| Crystal | Symmetry | Case | expt. | Theory | Remark | Result |
|---|---|---|---|---|---|---|
| TaAu5 | Cmmm | - | - | DFT-HSE06 | - | density of states within about 0.2 eV of the Fermi energy 0.484 states/eV per atom; Voigt–Reuss–Hill shear modulus 31.52 GPa; isotropic Young's modulus in the Voigt–Reuss–Hill (VRH) scheme 88.91 GPa; VRH Poisson's ratio 0.410; isotropic aggregate V_P 3.357 km s⁻¹; v_t (polycrystal) 1.309 km s⁻¹ |
| Ga2Al3P3As2 | R3m | -1% biaxial strain in the (0001) plane | - | HSEsol | - | theoretical E_gap 1.7 eV |
| AgTlTe | Pnma | - | formation enthalpy = -63.59 kJ/mol (298 K, EMF) | WC | doubtful: it includes the strain energy of another functional's geometry | formation enthalpy -0.1 eV per atom |
| LuScSe2BrCl | Pmm2 | - | - | r²SCAN+D3(BJ) | doubtful | lowest optical-branch frequency at the BZ center (negative for an imaginary mode) 60.11 1/cm |
| BaAgAuF6 | C2 | - | - | DFT-PBEsol | doubtful | electron band mass 2.14 mₑ |
| Y6Al2O | Fm-3m | - | - | PET-OMAD-S (machine-learned potential) | - | atomic volume 24 Å^3/atom |
| ordered In0.2Ga0.8N | I-4 | - | - | DFT-PBEsol | - | electron band mass 0.12 mₑ |
| skippenite (Bi2Se2Te) | R-3m | - | volume = 29.43 Å³/atom (diffraction) | rev-vdW-DF2 | - | atomic volume 31 Å^3/atom |
| ordered TiGe0.25Si1.75 | P4mm | - | - | DFT-HSE06 | - | theoretical E_gap 0.0 eV |
| BiSbGeO5 | Cm | - | - | BEEF-vdW | - | atomic volume 15 Å^3/atom |
| AuCu | I41/amd | - | AuCu (tetra-auricupride, P4/mmm): density = 15.03 g/cm³ | DFT-r2SCAN | - | lattice parameter a 3.799 Å; cell length c 8.116 Å; density 14.77 g cm⁻³; mean nearest-neighbour distance 2.686 Å; shortest distance between gold and a neighbouring atom 2.686 Å |
| FePd2Cu | P4/mmm | -0.75% uniaxial strain along [001] | - | DFT-r2SCAN | without LO-TO splitting | maximum zone-center phonon frequency (no LO-TO splitting) 255 1/cm |